{"compound": "ZnTi₂La", "space_group": "P4mm", "method": "N12", "electronic DOS in a window of about ±0.2 eV centered on the Fermi energy [states/eV per atom]": 1.404, "Fermi-surface average of vF [10⁵ m/s]": 2.481}
{"compound": "Pb₉Te₂Se", "space_group": "C2/m", "method": "AM05", "electronic DOS in a window of about ±0.4 eV centered on the Fermi energy [states/eV per atom]": 0.522}
{"compound": "Ge₅Si₂C", "space_group": "P3m1", "system": "-1.5% strain applied along the [112̄0] axis", "method": "HSE06", "energy relative to the unstrained structure [meV atom⁻¹]": 2.067, "applied uniaxial stress (σ > 0 for tension) [GPa]": -2.308}
{"compound": "Cd₅ZnS₄Se₂", "space_group": "Cm", "method": "GW (G0W0@r2SCAN)", "theoretical minimum direct band gap [eV]": 2.022}
{"compound": "ordered SnS₀.₈Te₀.₂", "space_group": "R3̄m", "method": "LDA", "heat of formation [eV per atom]": -0.48}
{"compound": "NbTa₂Si", "space_group": "Ama2", "system": "+1% equibiaxial strain in (010), other strain components zero", "method": "r²SCAN", "electronic DOS in a window of about ±0.2 eV centered on the Fermi energy [states/eV per atom]": 1.014, "energy relative to the unstrained structure [meV atom⁻¹]": 4.268, "average in-plane stress (tensile positive) [GPa]": 4.230}
{"compound": "TiSi₄C₅", "space_group": "P3m1", "method": "vdW-DF-cx", "heat of formation [eV per atom]": -0.21}
{"compound": "ordered In₀.₄Ga₀.₂Al₀.₄N", "space_group": "I4̄m2", "method": "HISS", "theoretical E_gap [eV]": 2.92}
{"compound": "WTi₂", "space_group": "C2/m", "method": "PBEsol", "atomic volume [Å^3/atom]": 16.1}
{"compound": "Mg₂GeO₄ (magnesium orthogermanate)", "space_group": "Cmc2₁", "system": "at the lattice parameters of Mg₂SiO₄", "method": "PBEsol", "remark": "without LO-TO splitting", "highest-frequency Γ mode without LO–TO splitting [cm⁻¹]": 795, "experiment": "unstrained Mg2GeO4 (Fd-3m): highest zone-centre phonon 777 cm⁻¹ (powder, Raman)"}
{"compound": "Zn₇Zr", "space_group": "Fm3̄m", "method": "PET-MAD-S 1.6 (machine-learned potential)", "remark": "without LO-TO splitting", "highest-frequency Γ mode without LO–TO splitting [cm⁻¹]": 232}
{"compound": "CoNi7", "space_group": "Fm-3m", "method": "AM05", "electronic DOS in a window of about ±0.2 eV centered on the Fermi energy [states/eV per atom]": 1.539, "spin polarization near the Fermi level [%]": -81.08, "largest atomic spin magnetic moment [μ_B]": 1.766}
{"compound": "HfSr₂O₄", "space_group": "Pbam", "system": "+3% equibiaxial strain in (001), other strain components zero", "method": "PBEsol", "softest optical mode frequency at q = 0 (negative if unstable) [cm⁻¹]": 48.57}
{"compound": "Li₃NbO₄ (lithium orthoniobate)", "space_group": "I4/mmm", "system": "at p = 4.5 GPa", "method": "PBEsol", "atomic volume [Å^3/atom]": 8.5, "experiment": "Li3NbO4 (C2/m) at ambient pressure: volume 9.39 Å³/atom (20 K, diffraction)"}
{"compound": "FeCuBaYO₅", "space_group": "P4mm", "system": "+2% strain applied along the [001] axis", "method": "LDA", "remark": "not the ground state", "magnetic moment per atom [Bohr magnetons per atom]": 0.49}
{"compound": "AuNi₂MgN", "space_group": "P4/mmm", "method": "SG4", "incompressibility [GPa]": 172}
{"compound": "CuAuCo", "space_group": "P3m1", "system": "+2% isotropic strain within the (112̄0) plane", "method": "HISS", "atomic volume [Å^3/atom]": 14.9}
{"compound": "Co₃Fe₂Mn", "space_group": "P4/mmm", "system": "+2.4% equibiaxial strain in (110), other strain components zero", "method": "PBEsol", "electronic DOS in a window of about ±0.2 eV centered on the Fermi energy [states/eV per atom]": 0.429, "spin polarization near the Fermi level [%]": 28.93, "largest atomic spin magnetic moment [μ_B]": 3.130, "energy relative to the unstrained structure [meV atom⁻¹]": 18.50, "average in-plane stress (tensile positive) [GPa]": 10.67}
{"compound": "ordered PbSnSe₀.₅Te₁.₅", "space_group": "R3m", "system": "+1% isotropic strain within the (0001) plane", "method": "r2SCAN+SOC", "atomic volume [Å^3/atom]": 32.9}
{"compound": "W (tungsten)", "space_group": "Pm3̄n", "system": "+1.2% isotropic strain within the (110) plane", "method": "GFN1-xTB (tight binding)", "remark": "without LO-TO splitting", "highest-frequency Γ mode without LO–TO splitting [cm⁻¹]": 374}
{"compound": "GaAgZn₂Sr", "space_group": "I4mm", "method": "PET-MAD-S 1.6 (machine-learned potential)", "atomic volume [Å^3/atom]": 20.9}
{"compound": "ReRh2", "space_group": "Cmcm", "method": "PBEsol", "electronic DOS in a window of about ±0.2 eV centered on the Fermi energy [states/eV per atom]": 0.629, "isotropic shear modulus μ (Hill approximation) [GPa]": 175.8, "Young's modulus (Voigt–Reuss–Hill average) [GPa]": 450.7, "ν (Hill average)": 0.282, "vL (polycrystal) [km s⁻¹]": 6.046, "polycrystalline shear wave velocity [km s⁻¹]": 3.333}
{"compound": "face-centered cubic lithium", "method": "PBEsol", "atomic volume [Å^3/atom]": 20.1, "experiment": "volume 21.35 Å³/atom (diffraction)"}
{"compound": "CoCa₂O₃", "space_group": "Immm", "method": "BEEF-vdW", "electronic DOS in a window of about ±0.2 eV centered on the Fermi energy [states/eV per atom]": 0.474, "spin polarization near the Fermi level [%]": -65.67, "largest atomic spin magnetic moment [μ_B]": 1.216}
{"compound": "ordered Hg₀.₇₅Cd₀.₂₅Se₀.₅Te₀.₅", "space_group": "Pmm2", "method": "PBEsol", "softest optical mode frequency at q = 0 (negative if unstable) [cm⁻¹]": 19.31, "average lattice thermal conductivity at 300 K [W/(m K)]": 0.739, "isotopically pure lattice thermal conductivity κ_pure at 300 K, averaged over x, y and z [W/(m K)]": 0.741}
{"compound": "Al₂InNAs₂", "space_group": "I4̄m2", "method": "LDA", "remark": "doubtful: it includes the strain energy of another functional's geometry", "heat of formation [eV per atom]": -0.44}
{"compound": "BeZnSe2", "space_group": "I-42d", "method": "PBEsol+D3", "theoretical E_gap [eV]": 2.41}
{"compound": "HgPb₃Te₄", "space_group": "C2/m", "method": "M06", "theoretical minimum direct band gap [eV]": 1.234}
{"compound": "KHI₂", "space_group": "I4/mcm", "method": "vdW-DF3-opt1", "average electron effective mass [m₀]": 0.80}
{"compound": "SrNa₂SiO₄", "space_group": "I4̄2m", "method": "evGW@r2SCAN", "theoretical E_gap [eV]": 7.29}
{"compound": "PdYSi₂", "space_group": "R3̄m", "method": "r²SCAN", "heat of formation [eV per atom]": -0.79}
{"compound": "Pt₂Hf₂Mg", "space_group": "Immm", "method": "r²SCAN", "heat of formation [eV per atom]": -0.86}